Calculated properties

## In3Ga2As4Sb (Imm2), (100) surface, 6.4 Å film
PBE+D3(BJ) results
electron affinity: 4.6 eV

## indium monoselenide (No. 160), 2D slab, 2L
DFT (LDA) results
electron affinity: 4.8 eV
experiment: InSe (layered, R3m): electron affinity = 4.45 eV (few layers)

## silver nitrite (No. 44), 2D slab, 2L
rev-vdW-DF2 results
electron affinity: 5.7 eV

## germanium selenide, neutral V_Se center in a sheet, supercell size: 36 atoms
DFT-PBE results
electron affinity: 3.8 eV

## KO4Br (No. 88), (001) slab, 6.5 Å slab
DFT-PBEsol results
electron affinity: 4.3 eV

## InAs, (110) film, about 9 Å thick, with P for the outermost As
DFT-PBEsol results
electron affinity: 4.2 eV

## AlGaInAs3 (No. 156), (11-20) slab, 4.2 Å slab
DFT-PBEsol results
electron affinity: 3.5 eV

## ordered Ga0.5Al0.5As0.5Sb0.5 (No. 156), (11-20) slab, 6.2 Å slab
HSE06@PBE results
electron affinity: 4.4 eV

## carbon (No. 227), (111) slab, d_slab = 16.4 Å, hydrogen termination
DFT-HSE06 results
electron affinity: 0.9 eV

## SnSSe (No. 12), 2D slab, 3L
PBE+D3(BJ) results
electron affinity: 5.3 eV

## GdH3O3 (P63/m), (0001) surface, 7.2 Å film
DFT-PBE results
electron affinity: 1.9 eV

## silver selenide (No. 63), (100) slab, 6.8 Å slab
HSE06@PBE results
electron affinity: 3.9 eV

## Ba4HgCdSn2 (R-3m), (10-10) surface, 3.5 Å film
r2SCAN+rVV10 results
electron affinity: 2.3 eV

## ordered InP0.8As0.2 (No. 44), (100) slab, 8.5 Å slab
DFT-PBE results
electron affinity: 4.0 eV

## ordered MoS1.5Se0.5 (No. 11), 2D slab, 3L
rev-vdW-DF2 results
remark: doubtful
electron affinity: 4.3 eV

## hafnia (No. 29), (100) slab, 7.9 Å slab
DFT-PBE results
electron affinity: 2.9 eV
experiment: HfO2 (phase not stated): electron affinity = 2.5 eV

## ordered In0.5Al0.5P (No. 8), (010) slab, 4.0 Å slab
PBE+D3(BJ) results
electron affinity: 3.7 eV

## PtSnZr2S8 (No. 12), 2D slab, 2L
DFT-HSE06 results
electron affinity: 5.1 eV

## ordered ZnS0.5Se0.5 (No. 26), (010) slab, 20.2 Å slab
PBE0@PBE results
electron affinity: 3.3 eV

## GaIn5Te2Se4, 2D slab
HSE06@PBE results
electron affinity: 4.0 eV

## Janus PtSSe, 2D slab, 1 layer thick
optB88-vdW results
remark: doubtful
electron affinity: 5.0 eV

## ordered Mg0.25Zn0.75O (No. 156), (11-20) slab, 8.1 Å slab
DFT-PBEsol results
electron affinity: 4.2 eV

## GaSe, sheet
DFT-PBE results
electron affinity: 4.0 eV

## zirconium dioxide, film with its surfaces parallel to the (010) planes, approx. thickness 8 Å, Ti instead of the outermost Zr
DFT-PBE results
electron affinity: 2.7 eV